orthorhombic ruthenium tetracarbonyl (RuC4O4) (space group Ibam) was studied in r2SCAN+rVV10, where its calculated smallest direct gap equals 2.454 eV.
Within HSE06+D3(BJ), triclinic C8H14O4 (space group P1) (at 1 GPa) is found to have a calculated smallest direct gap of 6.902 eV and a hole mass (harmonic mean over directions) of 2.686 m_e.
Within HSE06+D3(BJ), triclinic C8H7BrO2 (space group P-1) is found to have a calculated smallest direct gap of 3.394 eV.
Sr2Ca2MgCdP4 (space group Cm) (+2% uniaxial strain along [100]) was studied in GW (G0W0@HSE06), where its calculated smallest direct gap equals 2.241 eV.
In experiments on unstrained CuAlSe2 (chalcopyrite, I-42d), the band gap is 2.7 eV (298 K). chalcopyrite copper aluminum selenide (+3% biaxial strain in the (100) plane) was studied in optB86b-vdW+U, where its calculated smallest direct gap equals 1.334 eV.
rhombohedral MgZn3S2Se2 (space group R3m) was studied in PBE0, where its calculated smallest direct gap equals 3.461 eV.
Measurements on LaHfNO2 (Pnma) at ambient pressure find a band gap of 3.35 eV. LaHfNO2 (space group Pmma) (at 7.5 GPa) was studied in HSE06@PBE, where its calculated smallest direct gap equals 2.513 eV.
Within DD-PBE0, cubic Cs2NaNF6 (space group Fm-3m) (at 3 GPa) is found to have a calculated smallest direct gap of 5.986 eV.
Within CAM-B3LYP, C8H7NO2 (space group P21) is found to have a calculated smallest direct gap of 6.223 eV.
Within HSE06, Sr2Ge3Se8 (space group C2/m) (at 1 GPa) is found to have a calculated smallest direct gap of 0.574 eV.
Within PBEsol, rhombohedral LiYTi2O6 (space group R3) (+1% uniaxial strain along [11-20]) is found to have a calculated smallest direct gap of 3.170 eV.
Within LDA, RbPbBi (space group P63mc) (on the lattice of RbSnBi) is found to have a calculated smallest direct gap of 0.351 eV.